Q: What does HSE06@PBE give for a two-dimensional crystal of ordered InCl<sub>0.5</sub>Br<sub>0.5</sub> (space group Amm2) (2-layer stack) (remark: doubtful)?
A: The electron affinity is 2.85 eV.

Q: What does PBEsol give for sulfur-site arsenic in a sheet of gallium(II) sulfide (site fraction 1/18)?
A: The electron affinity is 5.69 eV.

Q: What does r²SCAN+rVV10 give for a two-dimensional crystal of indium monoselenide (space group R3m) (2-layer stack)?
A: The electron affinity is 4.46 eV.
In the lab, InSe (layered, R3m) shows an electron affinity of 4.45 eV (few layers).

Task: estimate the r²SCAN+rVV10 result for the (010) face of SnSi<sub>5</sub> (space group Imm2) (d<sub>slab</sub> = 17.8 Å, hydrogen termination).
Answer: electron affinity 3.70 eV

Q: What does PBE give for a (11-20) slab of germanium telluride (ca. 8 Å thick, outermost germanium exchanged for tin)?
A: The electron affinity is 3.82 eV.

Task: estimate the LDA result for a two-dimensional crystal of α-bismuth telluride (2-layer stack).
Answer: electron affinity 4.79 eV
Measurements on Bi2Te3 (R-3m) find an electron affinity of 5.2 eV.

Task: estimate the SCAN result for the (10-10) face of 4H-silicon carbide (d<sub>slab</sub> = 10.7 Å, hydrogen termination).
Answer: electron affinity 2.23 eV

Q: What does PBE give for the (11-20) face of ordered InP<sub>0.5</sub>Sb<sub>0.5</sub> (space group P3m1) (4.4 Å thick film)?
A: The electron affinity is 3.61 eV.

Q: What does r²SCAN+rVV10 give for a two-dimensional crystal of ordered Sn<sub>0.75</sub>Ge<sub>0.25</sub>Se (space group Cm) (2-layer stack) (remark: doubtful)?
A: The electron affinity is 3.71 eV.

Q: What does WC give for the (100) surface of rutile GeO2 (space group P42/mnm) (6.7 Å film)?
A: The electron affinity is 6.34 eV.

Q: What does LDA give for the (001) face of ordered Ge<sub>0.8</sub>Si<sub>0.2</sub> (space group C2/m) (d<sub>slab</sub> = 11.0 Å, hydrogen termination)?
A: The electron affinity is 3.66 eV.

Task: estimate the PBE result for the (100) face of ordered GaAs<sub>0.6</sub>Sb<sub>0.4</sub> (space group C2) (18.8 Å thick film).
Answer: electron affinity 3.65 eV

Q: What does r2SCAN give for the (001) face of sodium tetrathiostannate (space group P-42<sub>1</sub>c) (10.4 Å thick film)?
A: The electron affinity is 3.56 eV.

Q: What does LDA give for a sheet of Sn4S5Se3 (space group Pm) (2 layers) (remark: doubtful)?
A: The electron affinity is 5.47 eV.

Q: What does LDA give for the (010) face of ordered In<sub>0.8</sub>Al<sub>0.2</sub>P<sub>0.6</sub>As<sub>0.4</sub> (space group Cm) (4.2 Å thick film)?
A: The electron affinity is 3.77 eV.

Task: estimate the HSE06@PBE result for the (11-20) face of AgLi3PCl (space group R3m) (thickness t = 7.1 Å).
Answer: electron affinity 2.38 eV

Task: estimate the PBE result for the (11-20) face of SrGaSiH (space group P3m1) (6.3 Å thick film).
Answer: electron affinity 3.79 eV

Q: What does HSE06@PBE give for the (010) face of SnGeSi<sub>4</sub> (space group Imm2) (d<sub>slab</sub> = 4.0 Å, hydrogen termination)?
A: The electron affinity is 2.87 eV.

Task: estimate the rev-vdW-DF2 result for a two-dimensional crystal of FeCoP<sub>2</sub>S<sub>6</sub> (space group C2) (1-layer slab).
Answer: electron affinity 5.19 eV

Q: What does r2SCAN give for a two-dimensional crystal of orthorhombic germanium selenide (4-layer stack)?
A: The electron affinity is 3.70 eV.
In experiments on GeSe (Pnma), the electron affinity is 4.27 eV (ionisation energy less the band gap).

Task: estimate the r2SCAN result for the (010) face of tin dioxide (space group Pbca) (4.8 Å thick film).
Answer: electron affinity 5.69 eV
Experimentally, SnO2 (P42/mnm) has an electron affinity of 4.8 eV.

Q: What does r2SCAN give for the (11-20) face of ordered AlP<sub>0.25</sub>As<sub>0.5</sub>Sb<sub>0.25</sub> (space group R3m) (6.1 Å thick film)?
A: The electron affinity is 5.09 eV.

Q: What does PBEsol give for the (10-10) face of hexagonal zinc sulfide (13.1 Å thick film)?
A: The electron affinity is 3.75 eV.
In the lab, ZnS (phase not stated) shows an electron affinity of 3.9 eV (300 K).

Q: What does PBE give for a two-dimensional crystal of Ge<sub>2</sub>NCl (space group Pmn2<sub>1</sub>) (1-layer slab)?
A: The electron affinity is 4.30 eV.

Q: What does PBEsol give for the (110) face of zinc telluride (10.9 Å thick film)?
A: The electron affinity is 3.68 eV.
Measurements on ZnTe (zincblende, F-43m) find an electron affinity of 3.53 eV.

Q: What does PBE give for the (001) face of rock-salt lead sulfide (18.0 Å thick film)?
A: The electron affinity is 3.35 eV.
In experiments on PbS (Fm-3m), the electron affinity is 4.6 eV (300 K).

Task: estimate the PBE+D3(BJ) result for the (11-20) surface of ZnTlGaO4 (space group R3m) (5.1 Å film).
Answer: electron affinity 5.19 eV

Q: What does PBEsol give for neutral antisite selenium on the sulfur sublattice in a sheet of MoSSe (36 atoms per supercell) (remark: doubtful)?
A: The electron affinity is 3.78 eV.

Q: What does rev-vdW-DF2 give for a sheet of WMoTeSe3 (remark: doubtful)?
A: The electron affinity is 3.71 eV.

Task: estimate the PBEsol result for the (11-20) face of PtSeTe (space group P3m1) (3.9 Å thick film).
Answer: electron affinity 4.13 eV

Task: estimate the PBE+D3 result for a two-dimensional crystal of indium monotelluride (space group P6<sub>3</sub>/mmc) (3-layer stack).
Answer: electron affinity 4.11 eV

Q: What does PBEsol give for neutral antisite tellurium on the selenium sublattice (next to 1 Al and 2 In) in a sheet of ordered InAlSe<sub>1.5</sub>Te<sub>1.5</sub> (20 atoms per supercell) (remark: doubtful)?
A: The electron affinity is 4.91 eV.